Nb5Ag2 (I4/mmm) (-1.2% biaxial strain in the (110) plane) was studied in r2SCAN meta-GGA, where its cell parameter a equals 3.362 Å, its unit-cell edge length c equals 21.84 Å, its density equals 9.157 g cm⁻³, its mean NN distance equals 2.777 Å, its minimum distance from Ag to its nearest neighbors equals 2.763 Å and its longest Ag–X distance (X = first-shell neighbor) equals 3.362 Å.
manganese disulfide (MnS$_2$) (P$\bar{3}$m1) was studied in rev-vdW-DF2, where its cell parameter a equals 3.318 Å, its unit-cell edge length c equals 5.334 Å, its density equals 3.887 g cm⁻³, its mean NN distance equals 2.323 Å, its minimum distance from S to its nearest neighbors equals 2.323 Å and its longest S–X distance (X = first-shell neighbor) equals 2.323 Å. Measurements on MnS2 (cubic, Pa-3) find a density of 3.463 g/cm³.
C$_{18}$H$_{14}$O$_2$Se$_2$ (P$\bar{1}$) (at p = 2 GPa) was studied in r²SCAN+D3(BJ), where its cell parameter a equals 3.658 Å, its lattice parameter b equals 9.747 Å, its unit-cell edge length c equals 10.29 Å, its density equals 2.052 g cm⁻³, its mean NN distance equals 1.172 Å and its minimum distance from Se to its nearest neighbors equals 1.863 Å.
Within r²SCAN+D3(BJ), C$_2$H$_2$BClF$_3$N (P$\bar{1}$) (at p = 1.5 GPa) is found to have a cell parameter a of 7.198 Å, a lattice parameter b of 7.201 Å, a unit-cell edge length c of 8.889 Å, a density of 2.135 g cm⁻³, a mean NN distance of 1.282 Å and a minimum distance from N to its nearest neighbors of 1.141 Å.
C$_{23}$H$_{25}$NO$_4$ (P$\bar{1}$) (at p = 1 GPa) was studied in HSE06+D3, where its cell parameter a equals 9.248 Å, its lattice parameter b equals 10.06 Å, its unit-cell edge length c equals 10.84 Å, its density equals 1.371 g cm⁻³, its mean NN distance equals 1.145 Å and its minimum distance from N to its nearest neighbors equals 1.026 Å.
Within rev-vdW-DF2, Pt$_2$S$_2$SeTe (P1) (Cm ordered phase, 46% dissimilar pairs) is found to have a cell parameter a of 3.771 Å, a lattice parameter b of 6.188 Å, a unit-cell edge length c of 6.192 Å, a density of 9.083 g cm⁻³ and a mean NN distance of 2.501 Å.
Within DFT (PBEsol), CuGaMnS$_3$ (P1) (parallel spin configuration) is found to have a cell parameter a of 3.768 Å, a lattice parameter b of 5.360 Å, a unit-cell edge length c of 6.529 Å, a density of 4.135 g cm⁻³ and a mean NN distance of 2.276 Å.
Within HSE06 hybrid DFT, Ga$_6$InP$_7$ (I$\bar{4}$m2) (-1% biaxial strain parallel to (110)) is found to have a cell parameter a of 3.897 Å, a unit-cell edge length c of 38.37 Å, a density of 4.275 g cm⁻³, a mean NN distance of 2.372 Å, a minimum distance from Ga to its nearest neighbors of 2.357 Å and a longest Ga–X distance (X = first-shell neighbor) of 2.365 Å.
Within r2SCAN meta-GGA, Nb$_3$Ta$_{10}$ (P$\bar{1}$) (at p = 12 GPa) is found to have a cell parameter a of 5.380 Å, a lattice parameter b of 5.387 Å, a unit-cell edge length c of 7.941 Å, a density of 15.60 g cm⁻³, a mean NN distance of 2.789 Å and a minimum distance from Nb to its nearest neighbors of 2.769 Å.
Fe2NiB (I-4) was studied in r2SCAN meta-GGA, where its cell parameter a equals 8.541 Å, its unit-cell edge length c equals 4.234 Å, its density equals 7.793 g cm⁻³, its mean NN distance equals 2.129 Å, its minimum distance from Ni to its nearest neighbors equals 2.112 Å and its longest Ni–X distance (X = first-shell neighbor) equals 2.708 Å.
ScIn3AlN5 (Imm2) (+1% biaxial strain in the (001) plane) was studied in HSE06 hybrid DFT, where its cell parameter a equals 3.465 Å, its lattice parameter b equals 3.464 Å, its unit-cell edge length c equals 23.64 Å, its density equals 5.694 g cm⁻³, its mean NN distance equals 2.079 Å and its minimum distance from N to its nearest neighbors equals 1.953 Å.
BaSrSn4O6 (Amm2) was studied in HSE06 hybrid DFT, where its cell parameter a equals 7.972 Å, its lattice parameter b equals 6.168 Å, its unit-cell edge length c equals 9.687 Å, its density equals 5.549 g cm⁻³ and its mean NN distance equals 2.161 Å.
Within r2SCAN meta-GGA, Zr3TiCo4Ge4 (Pm) (+0.8% uniaxial strain along [100]) is found to have a cell parameter a of 6.523 Å, a lattice parameter b of 3.883 Å, a unit-cell edge length c of 7.097 Å, a density of 7.832 g cm⁻³, a mean NN distance of 2.477 Å and a minimum distance from Zr to its nearest neighbors of 2.687 Å.
Within r²SCAN+D3(BJ), C$_3$H$_6$N$_2$S (P2$_1$/c) (at p = 1 GPa) is found to have a cell parameter a of 5.740 Å, a lattice parameter b of 14.29 Å, a unit-cell edge length c of 10.78 Å, a density of 1.629 g cm⁻³, a mean NN distance of 1.163 Å and a minimum distance from C to its nearest neighbors of 1.088 Å. Experiment gives C3H6N2S (P21/c) a = 5.898 Å (single crystal, 120 K, single-crystal X-ray diffraction, on the paper's own axes).
Within r2SCAN meta-GGA, Au3Cd (I4/mmm) (-1% uniaxial strain along [110]) is found to have a cell parameter a of 4.145 Å, a unit-cell edge length c of 8.416 Å, a density of 16.16 g cm⁻³, a mean NN distance of 2.914 Å, a minimum distance from Cd to its nearest neighbors of 2.914 Å and a longest Cd–X distance (X = first-shell neighbor) of 2.953 Å.
A nanosheet of copper(II) chloride (CuCl$_2$) was studied in DFT (PBEsol), where its cell parameter a equals 3.229 Å, its mean NN distance equals 2.253 Å and its thickness between the outermost atoms equals 2.728 Å.